Calculated properties

Ti3Pt4Si4 (Immm, No. 71)
functional: r2SCAN
calculated band gap Eg: 0.0 eV

Ti2Co2Pt (P4/mbm, No. 127)
functional: r2SCAN
ε′(633 nm): 6.1
dielectric loss factor ε″ at 633 nm wavelength: 25

TlPbSnBr6 (P-31c, No. 163)
functional: r²SCAN+rVV10
first-neighbor distance r(Sn–Br): 2.79 Å
first-neighbor distance r(Pb–Br): 3.03 Å
first-neighbor distance r(Tl–Br): 3.23 Å

BaSrNi4Sn2 (P-6m2, No. 187)
functional: r2SCAN
E_form: -0.3 eV atom⁻¹

La2RuGa (P21/m, No. 11)
functional: r2SCAN
reflectance at a wavelength of 450 nm: 56 %
reflectance at a wavelength of 550 nm: 55 %
reflectance at a wavelength of 633 nm: 57 %
reflectance at a wavelength of 650 nm: 57 %

Cs4Zr3Se14 (C2/c, No. 15)
functional: r²SCAN+rVV10
V/N: 32 Å^3/atom
expt.: volume = 31.93 Å³/atom (153 K, diffraction)

Rb3SmY2S6 (C2/m)
functional: r²SCAN+rVV10
average atomic basin volume of rubidium from Bader analysis: 27.2 Å^3
average atomic basin volume of samarium from Bader analysis: 17.9 Å^3
average atomic basin volume of yttrium from Bader analysis: 14.7 Å^3
average atomic basin volume of sulfur from Bader analysis: 33.3 Å^3

Li4Cd (C2/m, No. 12)
functional: r2SCAN
NN Li–Li separation: 2.91 Å
first-neighbor distance r(Li–Cd): 2.96 Å